Calculated properties

wurtzite zinc monosulfide | DFT-PBE | average volume per atom: 20.2 Å3/atom; vs observed: volume 19.81 Å³/atom (diffraction)
WC-type niobium(III) nitride (P-6m2, #187), +2% axial strain in the [11-20] direction | DFT-PBEsol | c lattice constant: 2.850 Å | D_calc: 8.241 g/cc | average nearest-neighbor distance: 2.211 Å | minimum first-shell distance around Nb: 2.211 Å | longest Nb–neighbour distance in the first coordination sphere: 2.229 Å | average Poisson strain: -0.444 %; vs observed: unstrained NbN (P-6m2): a = 2.94, c = 2.79 Å (diffraction); unstrained NbN (cubic, Fm-3m): density 8.47 g/cm³ (298 K)